Crystal & Symmetry & System & Functional & Remark & Volume [Å³ per atom] & measured \\
\hline
tetragonal MgCuPBr & P4/mmm, no. 123 & - & LDA & - & 18 & - \\
trigonal GaSbI & P$\bar{3}$m1, no. 164 & - & rev-vdW-DF2 & - & 31 & - \\
monoclinic SnSi$_{4}$CGe$_{4}$ & Cm, no. 8 & - & PBEsol & - & 20 & - \\
orthorhombic Ca$_{3}$PbF$_{8}$ & Cmmm, no. 65 & (001) in-plane biaxial strain of -3% & PET-MAD-S 1.6 (machine-learned potential) & - & 14 & - \\
CuPt-ordered InP$_{0.5}$As$_{0.5}$ & R3m, no. 160 & - & PET-OMAD-S (machine-learned potential) & - & 27 & - \\
Ni2Cu3Al2 & R3m & -2% biaxial strain in the (0001) plane & PET-OMat-S (machine-learned potential) & - & 12 & - \\
rhombohedral HfCrC$_{2}$ & R$\bar{3}$m, no. 166 & - & r2SCAN & - & 11 & - \\
W3MoS2Te6 & Pm & at 2 GPa & vdW-DF-cx & - & 23 & - \\
CaSrTi2O6 & P4mm & - & rigid-ion Morse (force field) & doubtful & 12 & - \\
SrHg2SnO5 & P3m1 & - & revPBE+D3(BJ) & - & 15 & - \\
orthorhombic ordered Hf$_{0.5}$Ti$_{0.5}$Ge & Cmmm, no. 65 & - & vdW-DF-C09 & - & 17 & - \\
Y6FeNi & Pmc21 & - & PBE & - & 26 & - \\
orthorhombic Sr$_{2}$CaF$_{6}$ & Immm, no. 71 & - & PBEsol & - & 15 & - \\
orthorhombic TiNiSi & Pnma, no. 62 & (010) in-plane biaxial strain of -1.5% & r2SCAN & - & 13 & unstrained TiNiSi (Pnma): volume 13.19 Å³/atom (diffraction) \\
cubic SnZrO$_{3}$ & Pm$\bar{3}$m, no. 221 & - & PET-OMat-S (machine-learned potential) & - & 15 & - \\
rhombohedral ordered In$_{0.5}$Al$_{1.5}$O$_{3}$ & R$\bar{3}$, no. 148 & - & PBE & - & 10 & - \\